CdY (Pm-3m): calculated and measured properties

### Volume
| source | value | notes |
|---|---|---|
| BLYP | 27.03 Å³/atom | calculated |
| DFT (PBEsol) | 25.09 Å³/atom | calculated |
| optB88-vdW | 26.15 Å³/atom | calculated |
| PET-OMAD-S (machine-learned potential) | 25.1 Å³/atom | calculated |
| r2SCAN meta-GGA | 26.06 Å³/atom | calculated |
| PET-MAD-S 1.6 (machine-learned potential) | 26.11 Å³/atom | calculated |
| PET-OMat-S (machine-learned potential) | 26.4 Å³/atom | calculated |
| r²SCAN+rVV10 | 25.75 Å³/atom | calculated |
| DFT-LDA | 24.08 Å³/atom | calculated |
| MACE-MPA-0 (machine-learned potential) | 26.43 Å³/atom | calculated |
| expt. | 25.72 Å³/atom | diffraction |

### Lattice constant a
| source | value | notes |
|---|---|---|
| DFT-LDA | 3.646 Å | calculated |
| DFT (PBEsol) | 3.689 Å | calculated |
| expt. | 3.719 Å | CsCl type, 298 K |